HSE06 predicts that defect chalcopyrite CdIn2Te4 (geometry: r2SCAN-rVV10) has a calculated minimum direct energy gap of 1.67 eV. As measured, it has a smallest direct gap of 1.25 eV. r2SCAN gives SiI4 (Pa-3) a calculated minimum direct energy gap of 3.23 eV. r2SCAN predicts that orthorhombic perovskite SrZrO3 (Pnma, No. 62) has a calculated minimum direct energy gap of 4.31 eV. LAK predicts that brannerite-type MgV2O6 has a calculated minimum direct energy gap of 3.11 eV. r²SCANh gives zinc-blende GaN a calculated minimum direct energy gap of 2.93 eV. When it is measured, the band gap is 3.28 eV (zincblende, 0 K). PBEsol gives Na2O2 (P-62m, No. 189) a calculated minimum direct energy gap of 2.33 eV. B3LYP predicts that CuNb3O8 (P2_1/c, No. 14) has a calculated minimum direct energy gap of 2.52 eV. In experiments on CuNb3O8 (P21/c), the smallest direct gap is 1.45 eV (powder, optical absorption edge). LAK predicts that monoclinic NdPO4 (remark: 4f levels left out) has a calculated minimum direct energy gap of 6.36 eV. LAK predicts that MoBr3 (Pmmn, No. 59) has a calculated minimum direct energy gap of 2.50 eV. B3LYP predicts that yellow-phase CsSnI3 (Pnma) (on the r2SCAN+rVV10 structure) has a calculated minimum direct energy gap of 3.22 eV. G0W0 from HSE06 gives scheelite-type CaMoO4 (I4_1/a, No. 88) (geometry: r2SCAN) a calculated minimum direct energy gap of 6.07 eV. As measured, it has a band gap of 4.76 eV (single crystal, optical absorption edge). PBEsol gives KAg2SbS3 (P-1, No. 2) a calculated minimum direct energy gap of 1.53 eV. vdW-DF3-opt2 predicts that hedenbergite (CaFeSi2O6) has a calculated minimum direct energy gap of 0.25 eV. HISS gives Na2In2GeSe6 (Cc) (on the r2SCAN+rVV10 structure) a calculated minimum direct energy gap of 2.74 eV. Experimentally, it has an optical gap of 2.47 eV (at an unstated temperature). B3LYP gives Mg4Nb2O9 (P-3c1) a calculated minimum direct energy gap of 5.61 eV. PBE0 predicts that Ce3Ga3Ge2O10S3 (P-62c, No. 190) has a calculated minimum direct energy gap of 3.88 eV.